ordered Zr0.5Ti0.5GeO4 (space group Immm), at 2.5 GPa by rigid-ion Morse (force field) (remark: without LO-TO splitting) → ω_max(Γ) 1021 cm^-1
SnTi2PbO6 (space group R3m) by MACE-MPA-0+D3(BJ) (machine-learned potential) (remark: doubtful: the cells may differ in a second way, such as a distortion that only some of them made, so their differences needn't come from the stated change; without LO-TO splitting) → ω_max(Γ) 778 cm^-1
Al4Ni3Ru (space group P4/mmm) by MACE-MPA-0 (machine-learned potential) (remark: without LO-TO splitting) → ω_max(Γ) 363 cm^-1
alpha-quartz GeO2, +3% biaxial strain in the (0001) plane by rigid-ion Morse (force field) (remark: doubtful; without LO-TO splitting) → ω_max(Γ) 1026 cm^-1 [measured: unstrained GeO2 (P3121): highest zone-centre phonon 960 cm⁻¹ (Raman)]
Zr5WC3 (space group P3m1) by MACE-MPA-0 (machine-learned potential) (remark: without LO-TO splitting) → ω_max(Γ) 485 cm^-1
Hf2S (space group P63/mmc), +2.4% biaxial strain in the (10-10) plane by r2SCAN meta-GGA (remark: without LO-TO splitting) → ω_max(Γ) 291 cm^-1
AlTa (space group P21/m) by r2SCAN meta-GGA (remark: without LO-TO splitting) → ω_max(Γ) 358 cm^-1
Sc2SnAs (space group R-3m) by DFT (PBEsol) (remark: without LO-TO splitting) → ω_max(Γ) 278 cm^-1
AlIrRuHf (space group F-43m) by rev-vdW-DF2 (remark: without LO-TO splitting) → ω_max(Γ) 281 cm^-1
LaFe2SiP (space group I4mm) by SevenNet-l3i5 (machine-learned potential) (remark: without LO-TO splitting) → ω_max(Γ) 406 cm^-1
Ge2BiAsSe5 (space group Cm) by PET-OMat-S (machine-learned potential) (remark: without LO-TO splitting) → ω_max(Γ) 214 cm^-1
Zn2Au2Ba3As4 (space group P-3m1), +3% uniaxial strain along [1-100], other dimensions held by BEEF-vdW (remark: without LO-TO splitting) → ω_max(Γ) 188 cm^-1
ordered In0.5Al0.5P0.25As0.75 (space group Cm) by r2SCAN meta-GGA (remark: without LO-TO splitting) → ω_max(Γ) 367 cm^-1
LiScSe2 (space group R3m) by optB88-vdW (remark: without LO-TO splitting) → ω_max(Γ) 424 cm^-1
zinc-blende BeSe (space group F-43m), -1.2% biaxial strain in the (111) plane by GFN1-xTB (tight binding) (remark: without LO-TO splitting) → ω_max(Γ) 573 cm^-1 [measured: BeSe (F-43m): highest zone-centre phonon 501 cm⁻¹ (film, Raman scattering)]
InSb (space group P4/nmm) by r2SCAN+D3(BJ) (remark: without LO-TO splitting) → ω_max(Γ) 161 cm^-1 [measured: InSb (zinc blende, F-43m): highest zone-centre phonon 180 cm⁻¹ (Raman spectroscopy)]
ordered In0.75Al0.25P0.75Sb0.25 (space group R3m) by GFN1-xTB (tight binding) (remark: without LO-TO splitting) → ω_max(Γ) 366 cm^-1
PtLuGe3 (space group I4mm) by DFT (PBEsol) (remark: without LO-TO splitting) → ω_max(Γ) 268 cm^-1
wurtzite GaAs (space group P63mc), +2.25% shear strain between [0001] and [11-20] by PET-MAD-S 1.6 (machine-learned potential) (remark: without LO-TO splitting) → ω_max(Γ) 261 cm^-1 [measured: GaAs (P63mc): highest zone-centre phonon 267 cm⁻¹ (nanostructure, Raman scattering at room temperature)]
MgBaO2 (space group P4/nmm) by DFT (PBEsol) (remark: without LO-TO splitting) → ω_max(Γ) 543 cm^-1
Mg6NPAs2 (space group Fm-3m) by DFT (PBEsol) (remark: without LO-TO splitting) → ω_max(Γ) 564 cm^-1
LaRhF6 (space group R-3) by DFT (PBEsol) (remark: without LO-TO splitting) → ω_max(Γ) 597 cm^-1
SnCdP2 chalcopyrite, +3% shear strain between [110] and [001] by DFT (PBEsol) (remark: without LO-TO splitting) → ω_max(Γ) 340 cm^-1
AlCsH4 (space group F-43m) by DFT-LDA (remark: without LO-TO splitting) → ω_max(Γ) 1726 cm^-1